Calculated properties

| formula | symmetry | case | functional | remark | result | experimental value |
|---|---|---|---|---|---|---|
| In2Te | Cmcm | - | HSE | - | theoretical band gap Eg 0.00 eV | - |
| Ba₂EuSb₂ | P3̄m1 | - | HSE | - | mean atomic volume 42.5 Å3/atom | - |
| W4Se5Te3 | Cm | - | rev-vdW-DF2 | - | theoretical minimum direct energy gap 1.021 eV | - |
| WIrNi₄ | F4̄3m | under biaxial strain of -1% in the (001) plane | GGA-PBEsol | - | mean atomic volume 11.4 Å3/atom | - |
| Ti₄RuAu | P4/mmm | +3.6% [001] uniaxial strain | GGA-PBEsol | - | mean density of states in a window of roughly ±0.2 eV centred on EF 0.588 states/eV per atom; stress along the uniaxial loading direction (positive for tension) 4.244 GPa | - |
| wurtzite MgS | - | - | GGA-PBEsol | - | mean atomic volume 22.5 Å3/atom | MgS (Fm-3m): volume = 17.61 Å³/atom (diffraction) |
| Mg₂AgGaTe₃Se | Cm | - | GGA-PBEsol | - | θD from the mean sound velocity 186.2 K; directionally averaged hole effective mass (harmonic mean) 0.320 m0 | - |
| Cd₄AsSe₂I | C2 | - | DFT-LDA | doubtful: it includes the strain energy of another functional's geometry | total-energy difference E − E(ordered I4̄2m) -3.367 meV atom⁻¹ | - |
| BaNi₂Ga₅ | Immm | - | GGA-PBEsol | - | formation energy -0.47 eV per atom | - |
| V₃In | P4/mmm | - | r²SCAN | - | mean density of states in a window of roughly ±0.2 eV centred on EF 0.656 states/eV per atom; avg. Fermi velocity vF 2.769 10⁵ m/s; Hill shear modulus 74.95 GPa; E_VRH 193.1 GPa; second-order elastic constant C11 259.5 GPa; second-order elastic constant C12 99.31 GPa | - |
| C15 ZrCo₂ | Fd3̄m | biaxially strained by +1.5% in the (001) plane, cell otherwise fixed | DFT-LDA | - | mean density of states in a window of roughly ±0.2 eV centred on EF 1.323 states/eV per atom | - |
| Ti₅Co₄Ag | P4/mmm | in the Ti₅Co₄Cu lattice | GGA-PBEsol | - | theoretical band gap Eg 0.00 eV | - |
| PtGeS | Pca2₁ | - | r²SCAN | - | formation energy -0.69 eV per atom | - |
| Sc₂VAsO₈ | I4̄ | -1% [001] uniaxial strain | TASK | doubtful: the differences between the cells may be largely numerical noise or rounding | directionally averaged hole effective mass (harmonic mean) 2.624 m0 | - |
| SnSc₂Te₄ | R3m | - | vdW-DF-cx | - | mean atomic volume 30.3 Å3/atom | - |
| ordered Mg₀.₄Cd₀.₆S | I4̄m2 | - | PBEsol+D3(BJ) | - | formation energy -1.07 eV per atom | - |
| CaS₂ | C2/c | - | r²SCAN | - | formation energy -1.55 eV per atom | - |
| Pb₅ZnSTe₅ | P3m1 | - | r²SCAN+SOC | - | formation energy -0.31 eV per atom | - |
| VTi2NbO8 | Cmm2 | on the lattice of VHf2NbO8 | GGA-PBEsol | - | mean density of states in a window of roughly ±0.4 eV centred on EF 0.352 states/eV per atom; spin polarisation of the electronic states near the Fermi level 89.58 %; highest spin moment of any atom 1.613 μ_B | - |
| Rb₄ZrTiAs₄ | I222 | - | DD-RSH-CAM | - | theoretical band gap Eg 1.33 eV | - |
| Zr₃SnN | Cmcm | in the Ti₃SnN lattice | HISS | - | theoretical band gap Eg 0.00 eV | - |
| VRu₂Zn | Fm3̄m | - | HSE | - | mean atomic volume 13.1 Å3/atom | - |
| CaPbTe₂ | P4/mmm | - | r²SCAN | - | crystal density 6.152 g/cm³; mean nearest-neighbor separation 3.235 angstrom; lattice parameter a 4.576 angstrom; length of lattice vector c 6.479 angstrom; average Pb-site bond length (6 nearest neighbors) 3.237 angstrom | - |
| BaVI₄ | P2/m | - | r²SCAN+D3(BJ) | - | Hill shear modulus 7.48 GPa; E_VRH 19.06 GPa; highest spin moment of any atom 2.681 μ_B; Poisson's ratio (Voigt–Reuss–Hill average) 0.274 | - |